DFT results

[PBEsol] hexagonal close-packed Ru: single-crystal elastic constant C13 = 192.0 GPa, single-crystal elastic constant C33 = 708.1 GPa, single-crystal elastic constant C44 = 206.5 GPa, Voigt-Reuss-Hill Poisson ratio ν_VRH = 0.244, longitudinal sound speed in the polycrystalline material = 7.124 km s⁻¹, shear sound speed (polycrystalline) = 4.148 km s⁻¹ [experimental value: C13 167.4 GPa (hexagonal, single crystal, 293 K, ultrasonic), C33 624.2 GPa (hcp, single crystal, 298 K, adiabatic), C44 181 GPa (hcp, 300 K), Poisson's ratio 0.245 (single crystal, Hill average of measured single-crystal constants), longitudinal speed of sound 6530 m/s (hcp, 293 K), transverse speed of sound 3740 m/s, or 3.74 km/s (hcp)]
[PBEsol] AgCuAl (P3m1, trigonal), on the lattice of PtCuAl: resistivity ρ at 300 K = 6.5 μΩ·cm
[PBEsol] NbVFe2Sb2 (P-4m2): density = 8.441 g/cm³, average nearest-neighbor distance = 2.511 Å, average bond length from Nb to its 4 closest atoms = 2.534 Å, average bond length from V to its 4 closest atoms = 2.500 Å
[PBE0] YLu3Ni4Sb4 (P-43m, cubic) (remark: doubtful: it includes the strain energy of another functional's geometry): enthalpy of mixing ΔH_mix from the F-43m end members LuNiSb and YNiSb = 1.189 meV atom⁻¹
[PBEsol on HSE06 bands + SOC] ZnSiN2 (R3m, rhombohedral): one-third of the trace of the electron mobility tensor at 300 K = 781.9 cm²/(V s), electron mobility (⊥ c, 300 K) = 923.8 cm²/(V s), c-axis electron mobility μ_n (300 K) = 498.3 cm²/(V s), mean mobility of electrons parallel to the strained plane at T = 300 K = 711.0 cm²/(V s), cross-plane electron mobility (normal to the strained plane, 300 K) = 923.8 cm²/(V s), hole mobility μ_h at 300 K (averaged over directions) = 50.86 cm²/(V s)
[r2SCANh] B1 CdS: calculated band gap = 1.32 eV [experimental value: CdS (phase not stated): band gap 2.43 eV (298 K, direct, bulk value)]
[r2SCAN] Ga2NAs (P-4m2, tetragonal): calculated band gap = 0.00 eV
[PBEsol] Cu3Au-type VIr3: average DOS within approximately ±0.4 eV of the Fermi level = 0.661 states/eV per atom, arithmetic mean of the Voigt and Reuss shear moduli = 238.0 GPa, Young's modulus E in the Hill approximation = 584.2 GPa, single-crystal elastic constant C11 = 595.5 GPa, single-crystal elastic constant C12 = 237.7 GPa, single-crystal elastic constant C44 = 288.2 GPa
[AM05] ordered Sr0.5Ca0.5Mg2Sb2 (C2/m, monoclinic): formation energy from the elements = -0.72 eV atom⁻¹
[EAM (force field)] α-TiPt: volume per atom = 16.2 Å³ per atom [experimental value: TiPt (Pm-3m): volume 16.26 Å³/atom (diffraction)]
[PET-OMAD-S (machine-learned potential)] D022 TiAl3 (I4/mmm), at 6 GPa: arithmetic mean of the Voigt and Reuss shear moduli = 95.54 GPa, Young's modulus E in the Hill approximation = 227.8 GPa, single-crystal elastic constant C11 = 218.0 GPa, single-crystal elastic constant C12 = 100.1 GPa, single-crystal elastic constant C13 = 58.98 GPa, single-crystal elastic constant C33 = 237.8 GPa [experimental value: TiAl3 (tI8, I4/mmm) at ambient pressure: shear modulus 93 GPa (polycrystal, average of single-crystal constants); TiAl3 (tetragonal, I4/mmm) at ambient pressure: C11 217.7 GPa (single crystal), C12 57.7 GPa (single crystal), C13 45.5 GPa (single crystal), C33 217.5 GPa (single crystal); TiAl3 (I4/mmm) at ambient pressure: Young's modulus 220 GPa (nanoindentation)]
[PBE] GaAl2PAs2 (I-4m2, tetragonal): formation energy from the elements = -0.50 eV atom⁻¹
[PET-MAD-S 1.6 (machine-learned potential)] WIr2Al (P4/mmm, tetragonal): bulk modulus B = 236 GPa
[r2SCAN] zircon-type HfSiO4: volume per atom = 10.7 Å³ per atom [experimental value: volume 10.73 Å³/atom (diffraction)]
[PET-OMAD-S (machine-learned potential)] Ca3NSb (Pm-3m, cubic), -3% biaxial strain in the (111) plane: volume per atom = 21.1 Å³ per atom [experimental value: unstrained Ca3NSb (Pm-3m): volume 22.87 Å³/atom (diffraction)]
[PBEsol] ordered ZnS0.5Se0.5 (P3m1, trigonal): bulk modulus B = 72 GPa